First-principles data

Crystal & Symmetry & Case & Method & Remark & Result & measured \\
\hline
NiCu10Al3 & P3m1 & at 16 GPa & PBEsol & - & calculated bandgap 0.00 eV & - \\
CrVO4-type aluminum phosphate & - & - & RPA@r2SCAN & - & enthalpy of formation -2.83 eV atom⁻¹ & AlPO4 (phase not stated): formation enthalpy = -1733.8 kJ/mol (single crystal, 298 K) \\
RbLiCuAs & P2$_1$/m & +1% (001) biaxial strain & PBEsol & - & volume 25.3 A^3/atom & - \\
K$_2$TaAlO$_6$ & P4/mmm & P4/mmm-ordered, unlike-pair fraction 33% & HSE06 & - & calculated bandgap 0.00 eV & - \\
Pb$_3$SnS$_3$Se & R3m & - & PET-OMAD-S (machine-learned potential) & - & enthalpy of formation -0.52 eV atom⁻¹ & - \\
CoAu$_2$SnIn & P3m1 & FM & LDA & - & magnetic moment per atom 0.14 μ_B/atom & - \\
Nb3VAu2 & Pm & - & HSE06 & - & density of states within about 0.4 eV of the Fermi energy 0.516 states/eV per atom & - \\
K2CdSiTe4 & I-42m & I-42m order with 33% unlike pairs & HSE06 & - & enthalpy of formation -0.64 eV atom⁻¹ & - \\
tetradymite-type Bi$_2$Te$_2$Se & - & +4.5% [11$\bar{2}$0] uniaxial strain, lateral dimensions fixed & HSE06+D3 & - & calculated bandgap 0.55 eV & Bi2Te2Se (R-3m): band gap = 0.3 eV (n-type) \\
Ti$_2$Cr$_3$ & I4/mmm & - & PBEsol & - & enthalpy of formation 0.04 eV atom⁻¹ & - \\
TiPdAu & I4mm & -3% [110] uniaxial strain, lateral dimensions fixed & PBEsol & - & density of states within about 0.2 eV of the Fermi energy 0.496 states/eV per atom; ⟨v$_F$⟩ 3.763 10⁵ m/s; energy relative to the unstrained structure 16.92 meV per atom; stress along the uniaxial loading direction (positive for tension) -11.29 GPa & - \\
CaCu$_2$O$_2$ & I4$_1$/amd & - & PBEsol & - & volume 12.8 A^3/atom & - \\
Mn$_4$CuAgGa$_2$ & Pm & - & PET-OMat-S (machine-learned potential) & - & lowest zone-center optical phonon frequency (negative if imaginary) 83.99 1/cm & - \\
TiZrPtS$_6$ & P3m1 & at p = 2 GPa & HSE06+D3(BJ) & - & calculated min. direct gap 0.817 eV & - \\
Pb2SnCdTe4 & R-3m & - & r2SCAN & - & volume 32.4 A^3/atom & - \\
AgCrTeF$_2$ & P4/mmm & spiral magnetic structure, 120° turn angle & PBEsol & - & average nearest-neighbor distance 2.278 angstrom & - \\
Sr$_3$CaNi$_4$O$_8$ & Pm & - & r2SCAN & - & volume 12.5 A^3/atom & - \\
Ca8InN4 & R-3m & - & PET-OMat-S (machine-learned potential) & without LO-TO splitting & top zone-centre optical mode 458 1/cm & - \\
ZrCo6Si6 & P6/mmm & +3.38% shear strain between [1-100] and [0001] & PBEsol+SOC & - & density of states within about 0.4 eV of the Fermi energy 0.646 states/eV per atom & - \\
SiO$_2$ (silica) & I4$_1$/amd & - & non-SCC DFTB (tight binding) & - & volume 8.2 A^3/atom & SiO2 (P3121): volume = 12.58 Å³/atom (diffraction) \\
MgO (magnesium oxide) & Pm$\bar{3}$m & at p = 16 GPa & HSE06 & - & effective mass of electrons 0.33 m_0 & - \\
Mg$_{12}$Zn$_2$In$_3$Ga & P$\bar{6}$ & - & PET-OMat-S (machine-learned potential) & - & volume 21.4 A^3/atom & - \\
gamma titanium aluminide & - & - & EAM (force field) & - & volume 17.4 A^3/atom & - \\
Nb$_2$TaSiGe$_5$ & C2 & +2.4% (001) biaxial strain & r2SCAN+SOC & - & density of states within about 0.2 eV of the Fermi energy 0.358 states/eV per atom & - \\
AlGaP$_2$Te$_4$Se$_4$ & P1 & +1% [100] uniaxial strain, lateral dimensions fixed & HSE06 & - & calculated min. direct gap 1.512 eV; m$_h$* (harmonic average over directions) 0.736 m_0; energy relative to the unstrained structure 0.469 meV per atom; stress along the uniaxial loading direction (positive for tension) 0.495 GPa & - \\
KLiTlAs & R3m & - & PBEsol+D3(BJ) & - & calculated min. direct gap 0.940 eV & - \\
SrCaNb$_2$O$_6$ & Pmn2$_1$ & uniaxially strained by +2.25% along [010] & r2SCAN & - & cell parameter a 7.952 angstrom; b-axis lattice constant 5.798 angstrom; lattice constant c 5.555 angstrom; crystal density 5.311 g/cm³; average nearest-neighbor distance 2.125 angstrom; minimum first-shell coordination distance d$_{min}$ of Sr 2.537 angstrom & - \\
Li$_2$TaNbO$_6$ & Imm2 & - & mBEEF & - & m$_h$* (harmonic average over directions) 1.707 m_0 & - \\
WMn2Zn & P4/mmm & - & PBEsol & - & volume 12.6 A^3/atom & - \\
Ca$_4$Mn$_3$Zn & Pmm2 & at p = 4.5 GPa & r2SCAN & - & cell parameter a 3.757 angstrom; b-axis lattice constant 4.525 angstrom; lattice constant c 11.40 angstrom; crystal density 3.346 g/cm³; average nearest-neighbor distance 2.869 angstrom; minimum first-shell coordination distance d$_{min}$ of Zn 2.639 angstrom & - \\
SrAgIn & P$\bar{6}$2m & - & HSE12s & - & volume 28.0 A^3/atom & - \\
C4H12Br4FeP & F-43m & +2% biaxial strain in the (001) plane, other dimensions held & r2SCAN+D3(BJ) & - & lowest zone-center optical phonon frequency (negative if imaginary) 35.10 1/cm & - \\